DFT results

We ran DFT-LDA on MnFe3Te4 [P-42m, No. 111] and found that its volume is 21.0 Å³/atom.

When La9Mn2Sn3 [P-3m1, No. 164] is calculated with PET-OMat-S (machine-learned potential), the volume is 30.5 Å³/atom.

When TiWCo2Si4 [P2/m] is calculated with mBEEF (remark: doubtful: it includes the strain energy of another functional's geometry), the formation energy is -0.25 eV/atom.

We ran ωB97X on Li4Bi2Al2Se3S5 [P1] (on the lattice of Li4Tl2Al2Se3S5) and found that its calculated band gap is 5.87 eV.

When Mg3Sn4GeO8 [Pm, No. 6] (at p = 3 GPa) is calculated with MS-PBEl, the calculated band gap is 0.35 eV.

We ran r²SCAN on γ′-TiCo3 (biaxially strained by -1.5% in the (110) plane) (remark: doubtful) and found that its calculated band gap is 0.00 eV.

We ran DFT-LDA on GaVO4 [Cmmm] and found that its formation energy is -2.35 eV/atom.

When WTa2S4Se2 [P-6m2, No. 187] (biaxially strained by -4.5% in the (0001) plane) is calculated with r2SCAN+D3(BJ), the strain normal to the (0001) plane is 0.884 %.

When ZnO (phase not stated) is measured, the band gap is 3.4 eV (Zn-excess phosphor). We ran GGA-PBEsol on ZnO [P3m1] and found that its calculated band gap is 0.61 eV.

When Bi2Sb4O8BrCl [I4/mmm] is calculated with r²SCAN, the hole mass (harmonic mean over directions) is 0.777 m_e, the shear modulus (Hill average) is 38.00 GPa, the Young's modulus (Hill average) is 97.78 GPa, the elastic constant C11 is 216.3 GPa and the elastic constant C12 is 42.35 GPa.

When Sr2LaTaO6 [R-3] is calculated with GGA-PBEsol (remark: doubtful), the hole mass (harmonic mean over directions) is 3.011 m_e.

Experimentally, HgS (F-43m) has an optical gap of 0.54 eV (film, absorption edge from transmission and reflection). We ran r²SCAN on β-HgS [F-43m] (-3.6% uniaxial strain along [111], other dimensions held) and found that its calculated band gap is 0.00 eV.

We ran MACE-MPA-0 (machine-learned potential) on CeNiMg3Al [Cmcm, No. 63] (remark: without LO-TO splitting) and found that its highest zone-center phonon frequency is 304 cm-1.

When NbAu2Zn [Fm-3m, No. 225] is calculated with WC, the density of states within about 0.2 eV of the Fermi level is 0.628 states/eV per atom and the mean Fermi velocity is 4.205 10⁵ m/s.

We ran SevenNet-l3i5 (machine-learned potential) on Rh5PtAl6 [Cmmm, No. 65] (remark: without LO-TO splitting) and found that its highest zone-center phonon frequency is 364 cm-1.

When La3Ni2N3P2 [I4/mmm, No. 139] is calculated with GGA-PBEsol, the elastic constant C33 is 337.7 GPa, the elastic constant C44 is 82.37 GPa, the Poisson's ratio (Hill average) is 0.273, the longitudinal speed of sound in a polycrystal is 6.191 km/s, the transverse speed of sound in a polycrystal is 3.462 km/s and the elastic Debye temperature is 464.2 K.